Simulation summary

DFT-PBEsol gives a 2D sheet of In3AlGa2Se4Te2 a direction-averaged hole mass mh (harmonic mean) of 0.249 m₀ and a mixing energy relative to isostructural In3Ga3Se4Te2 and In3Al3Se4Te2 sheets of -3.018 meV per atom.

DFT-PBEsol gives the (010) AlB2N3 surface (space group Cc) (12.1 Å film) an E_surf of 2.25 J/m2.

PET-MAD-S 1.6 (machine-learned potential) predicts that TiRuRhAl (space group P4mm) has a volume per atom of 14.0 Å3/atom.

DFT (LDA) predicts that V_Si[0] (next to 3 Si and 1 Sn) in ordered Sn0.125Si0.875 (space group P-43m) (32-atom cell, Si-rich) has a formation energy E_f of 2.52 eV.

DFT-PBE predicts that the (111) LaIn3 surface (space group Pm-3m) (8.2 Å film) has a N(E) within ~0.2 eV of EF of 0.890 states/eV per atom.

SevenNet-0 (machine-learned potential) predicts that the (010) surface of TaNb (space group Cmmm) (18.6 Å film) has an E_surf of 2.35 J/m2.

DFT (r2SCAN) predicts that Pb3HfZrTiO9 (space group P3m1) has an electron band mass of 1.46 m₀.

DFT (LDA) predicts that the (001) surface of η-AuSn4 (space group Ccce) (13.3 Å film) (remark: doubtful: it includes the strain energy of another functional's geometry) has an E_surf of 0.69 J/m2.

DFT (r2SCAN) predicts that Cu_Ta in Be2Ta (space group Fd-3m) (1 in 8) has a N(E) within ~0.4 eV of EF of 0.500 states/eV per atom.

DFT-PBE gives the (10-10) kagome FeGe surface (5.7 Å film) a magnetization M of 0.94 μ_B/atom.

DFT-PBEsol gives the (0001) Cu2Al3 surface (space group P-3m1) (15.0 Å film) an average nearest-neighbor distance of 2.476 Å, a film thickness (nucleus to nucleus) of 13.55 Å and a smallest interatomic separation of 2.424 Å.

MACE-MPA-0+D3(BJ) (machine-learned potential) gives cubic BaSnO3 (space group Pm-3m) a polycrystalline longitudinal sound velocity of 6.050 km/s, a transverse wave speed cT in a polycrystalline solid of 3.530 km/s and a Debye temperature ΘD from the average sound velocity of 479.4 K. As measured, it has a longitudinal speed of sound of 6.37 km/s (at 95% of full density, at room temperature, by ultrasonic pulse-echo, on a polycrystal), a transverse speed of sound of 3.82 km/s (polycrystal, 95% dense, 295 K, ultrasonic pulse-echo) and a Debye temperature of 497 K (cubic, single crystal, calorimetric).

DFT-PBE predicts that CaMgGe (space group F-43m) has a calculated band gap of 0.71 eV.

rVV10 gives a 2D sheet of orthorhombic GeS (5 layers) an IP of 5.12 eV. When GeS (orthorhombic (GeS-type, Pnma)) is measured, the ionisation energy is 5.7 eV (photoemission).

DFT-PBE predicts that the (110) rutile MgF2 surface (space group P4_2/mnm) (9.8 Å film) (remark: doubtful: it includes the strain energy of another functional's geometry) has an E_surf of 0.59 J/m2.

vdW-DF-cx gives a neutral In vacancy in InGa2P3 (space group P21) (24-atom cell) (remark: doubtful: the moment doesn't fit the electron count, so bands are partly filled on this k-mesh) a total spin moment per cell of 0.619 μB and a highest spin magnetic moment among all atomic sites of 0.122 μB.

DFT-PBEsol gives pyrite-type CdS2 (space group Pa-3) a volume per atom of 20.7 Å3/atom.

BLYP gives V2CoNiSiGe (space group I2_12_12_1) (remark: doubtful: it includes the strain energy of another functional's geometry) an E_form of -0.30 eV atom⁻¹.

DFT-PBE gives Fe2B (space group I4/mcm) a N(E) within ~0.4 eV of EF of 0.861 states/eV per atom, a spin polarization near the Fermi level of -7.44 % and a highest spin magnetic moment among all atomic sites of 1.670 μB. Experimentally, it has an ordered moment of 1.9 μB (tetragonal CuAl2-type, for Fe).

LDA (VWN) gives a 2D sheet of WSTe (space group R3m) (2 layers) a calculated band gap of 0.21 eV.

PET-MAD-S 1.6 (machine-learned potential) predicts that KNa2Au3Sb2 (space group R3m) (remark: doubtful: the cell and its end members may not have kept one structure) has a mixing enthalpy with respect to R-3m K3Au3Sb2 and R-3m Na3Au3Sb2 of 34.97 meV per atom.

r2SCAN+rVV10 predicts that the (010) NbWGe2Si2 surface (space group Cm) (4.9 Å film) has a calculated band gap of 0.00 eV.

PET-OMat-S (machine-learned potential) predicts that SnSi2 (space group I4/mmm) has an E_form of 0.39 eV atom⁻¹.

HSE06@PBE predicts that a 2D sheet of Ge2CO2 (space group I-4m2) (2 layers) has a CBM depth below vacuum of 5.56 eV.

PET-OMat-S (machine-learned potential) gives V_Li[0] in LiIrAl2 (space group Fm-3m) (32-atom cell, from the pure elements) a formation energy E_f of 0.59 eV.

DFT-PBEsol gives Au_Li (next to 5 As and 4 Fe) in Li4Fe4PAs3 (space group Amm2) (12.5% Au) a N(E) within ~0.4 eV of EF of 0.577 states/eV per atom.

revPBE predicts that the (11-20) surface of Hg2SeTe (space group P3m1) (9.1 Å film) has a CBM depth below vacuum of 4.42 eV.

r2SCAN+rVV10 gives Al_B (site 1 of 2) in BN (space group P-6m2) (1 in 18) an a-axis lattice constant of 2.521 Å, a lattice parameter c of 6.409 Å, a mean distance between the dopant and its 3 nearest neighbours of 1.745 Å and a ΔV/V (per-atom volumes) of 0.812 %.

HSE06@PBE predicts that the (10-10) wurtzite ZnO surface (space group P6_3mc) (14.2 Å film) has a calculated lowest direct bandgap of 2.445 eV. Experiment gives bulk ZnO (wurtzite, P63mc) a band gap of 3.2 eV.

PBE+D3(BJ) gives a 2D sheet of CuSn3O4 (space group Pmm2) (2 layers) an average nearest-neighbor distance of 2.073 Å, a thickness between the outermost atoms of 7.147 Å and a mean interlayer distance of 4.731 Å.

DFT-PBE predicts that the (001) C49 HfSi2 surface (space group Cmcm) (5.5 Å film) has a N(E) within ~0.2 eV of EF of 0.428 states/eV per atom.

DFT-PBE gives the (10-10) MoC surface (space group P6_3/mmc) (7.6 Å film) a N(E) within ~0.2 eV of EF of 0.418 states/eV per atom.